Calculated properties

Crystal	Space group	Functional	Formation energy [eV atom⁻¹]	expt.
orthorhombic BaPtAs$_2$	No. 63	r2SCAN+rVV10	-0.99	-
monoclinic LaN$_2$	No. 15	r2SCAN+rVV10	-1.13	-
hexagonal Dy$_5$Pb$_3$N	No. 193	r2SCAN+rVV10	-1.05	-
orthorhombic BaMg$_2$S$_3$	No. 63	r²SCAN	-1.73	-
monoclinic Tl$_2$MoF$_5$	No. 15	r2SCAN+U	-2.40	-
hexagonal HfCuGa	No. 194	r²SCAN	-0.42	-
monoclinic NaHoCl$_4$	No. 13	r2SCAN+rVV10	-2.52	-
tetragonal Sc$_2$SnO$_2$	No. 139	r²SCAN	-2.68	-
cubic K2SiF6	Fm-3m	r²SCAN	-3.42	formation enthalpy -2956 kJ/mol (298.15 K, National Bureau of Standards evaluated thermochemical data)
triclinic Ag$_2$CdSiSe$_3$S	No. 1	r²SCAN	-0.48	-
monoclinic V$_8$MoCr$_2$	No. 12	r²SCAN	-0.01	-
tetragonal TaFePd$_6$	No. 123	r²SCAN	-0.32	-
rhombohedral HgIn$_2$Te	No. 166	r2SCAN+rVV10	-0.22	-
hexagonal Na$_2$LiP	No. 194	r2SCAN+rVV10	-0.58	-
monoclinic CsNaZn$_3$O$_4$	No. 8	r²SCAN	-1.54	-
HfMnSi	Pnma	r²SCAN	-0.72	-